## tetragonal AlYN2 (space group I4_1/amd), under 9 GPa pressure
GGA-PBE results
volume: 11 Å³ per atom

## tetragonal SnTi2Pb3O9 (space group P4/mmm)
HSEsol results
calculated band gap: 2.9 eV

## tetragonal Zr2HfSiO8 (space group I-42m)
GGA-PBEsol results
mean electron mass: 1.40 electron masses

## hexagonal ordered Si0.5Sn0.5 (space group P6_3/mmc)
GGA-PBE results
volume: 23 Å³ per atom

## rhombohedral SnZnLa2O6 (space group R-3)
LDA results
volume: 13 Å³ per atom

## rhombohedral ordered Hf0.4Zr0.6N (space group R-3m)
PW91 results
remark: doubtful: it includes the strain energy of another functional's geometry
energy of formation: -2.0 eV per atom

## hexagonal Os2Hf (space group P6_3/mmc), uniaxially strained by -0.75% along [11-20]
r²SCAN results
volume: 16 Å³ per atom

## dyscrasite (Ag3Sb) (space group Pmm2)
GGA-PBE results
density of states within about 0.2 eV of the Fermi level: 0.294 states/eV per atom
mean Fermi velocity: 8.769 10⁵ m/s

## tetragonal Co2Sr2O5 (space group P4/mmm), AFM, alternating (100) planes
GGA-PBEsol results
volume: 12 Å³ per atom
measured: Co2Sr2O5 (Ima2): volume = 13.36 Å³/atom (diffraction)

## HfGe2Si3N8 (space group C2)
HSE06@PBE results
calculated band gap: 3.4 eV

## rock salt KBr (space group Fm-3m)
r²SCAN results
calculated band gap: 5.1 eV
measured: band gap = 7.5 eV (rock-salt, approximate)

## rhombohedral Al4C3, +3% equibiaxial strain in (0001)
r²SCAN results
volume: 12 Å³ per atom
measured: unstrained Al4C3 (R-3m): volume = 11.42 Å³/atom (diffraction)

## tetragonal HfSrO3
r²SCAN results
density: 7.678 g/cm³
mean distance to the nearest neighbour: 2.179 Å
lattice constant a: 5.733 Å
lattice constant c: 8.267 Å
shortest distance from Hf to another atom: 2.067 Å
measured: HfSrO3 (orthorhombic perovskite, Pnma): density = 7.6 g/cm³

## trigonal SnInAg2 (space group P3m1), +1% equibiaxial strain in (0001)
RPBE results
remark: doubtful
density of states within about 0.2 eV of the Fermi level: 0.326 states/eV per atom

## SnGeBi4Te8, sheet, +3% uniaxial strain in its plane, at right angles to a shortest lattice vector, other dimensions held
HSE06@PBE results
ionization potential: 5.3 eV

## monoclinic ordered Hf0.5Zr0.5O2 (space group P2_1), +0.8% equibiaxial strain in (100)
GGA-PBE results
volume: 12 Å³ per atom